Calculated properties

In the lab, AgORb (I4/mmm) shows a volume of 23.74 Å³/atom (diffraction). With PET-MAD-S 1.6 (machine-learned potential), we obtain for AgORb [I4/mmm] (initial structure: I-4) a mean atomic volume of 24.3 Å³ per atom.

Calculations on C2SiTa [P3m1] with PET-OMAD-S (machine-learned potential) yield a mean atomic volume of 12.2 Å³ per atom.

With rigid-ion Morse (force field), we obtain for Ba2O6TiZr [Pmm2] (-0.8% strain applied along the [100] axis) (remark: doubtful) a mean atomic volume of 13.8 Å³ per atom.

Calculations on AlBiO6Sr2 [Fm-3m] (P = 9 GPa) with MACE-MPA-0 (machine-learned potential) yield a mean atomic volume of 12.4 Å³ per atom.

With PBEsol, we obtain for C5Hf3Nb2 [R-3m] (P = 2.5 GPa) a mean atomic volume of 11.6 Å³ per atom.

With PBE+D3(BJ), we obtain for AlGaSSe [P3m1] (under biaxial strain of +1.2% in the (0001) plane) a mean atomic volume of 23.3 Å³ per atom.

Calculations on AsNNb2O [P2/m] (P = 2 GPa) with MACE-MPA-0 (machine-learned potential) (remark: doubtful: it relaxed to a cell whose proportions differ from the given one's by over 8%) yield a mean atomic volume of 18.8 Å³ per atom.

With PBE, we obtain for AgAl2Mg [P-6m2] (P = 6 GPa) a mean atomic volume of 21.1 Å³ per atom.

Calculations on ordered MoSe1.5Te0.5 [P3m1] with PET-OMAD-S+D3(BJ) (machine-learned potential) yield a mean atomic volume of 19.6 Å³ per atom.

Calculations on Au7Ta [Im-3m] with revPBE yield a mean atomic volume of 18.3 Å³ per atom.

Calculations on CNTi2 [P4/mmm] (under biaxial strain of +1.5% in the (100) plane) with PBEsol yield a mean atomic volume of 9.8 Å³ per atom.

Experimentally, AgGaTe2 (I-42d) has a volume of 29.51 Å³/atom (diffraction). With PET-MAD-S 1.6 (machine-learned potential), we obtain for chalcopyrite silver gallium telluride a mean atomic volume of 30.8 Å³ per atom.